At the PET-MAD-S 1.6 (machine-learned potential) level, the copper zinc hafnium selenide Cu₂ZnHfSe₄ (I4̄2m) shows a frequency of the lowest Γ-point optical mode (negative values denote imaginary frequencies) of 46.43 cm^-1.
According to GFN1-xTB (tight binding), the titanium carbide Ti₂C (Fd3̄m) (ε_biax = +1.6% in the (110) plane) has an energy relative to the unstrained structure of 7.084 meV atom⁻¹ and an avg. in-plane stress (+ = tension) of 4.934 GPa.
At the SCAN level, c-BN shows an atomic volume of 5.9 Å³ per atom. In the lab, it shows a volume of 5.91 Å³/atom (diffraction).
At the WC level, ordered ZnS₀.₅Se₀.₅ (P4̄m2) (-1.5% axial strain in the [100] direction) shows a calculated band gap of 1.46 eV.
At the PW91 level, the niobium tungsten oxide NbWO₄ (P2₁/c) (pressurized to 2 GPa) shows an average DOS within approximately ±0.4 eV of the Fermi level of 0.932 states/eV per atom.
According to MACE-MPA-0 (machine-learned potential), zinc-blende SiC (ε_biax = +1.5% in the (001) plane, all other strains zero) (remark: without LO-TO splitting) has a highest phonon wavenumber at q = 0 (without LO–TO splitting) of 721 cm^-1. In experiments on unstrained SiC (3C (zinc blende), F-43m), the highest zone-centre phonon is 797.5 cm⁻¹ (292 K, FTIR reflectance).
At the DFT-PBE level, ordered LiMnP₀.₅As₀.₅ (P4mm) shows a largest local magnetic moment (spin contribution) of 3.037 Bohr magnetons.
According to DFT-PBEsol, Zn3Al2Ge3N8 (Pm) (remark: doubtful) has a heat of formation of -0.37 eV atom⁻¹.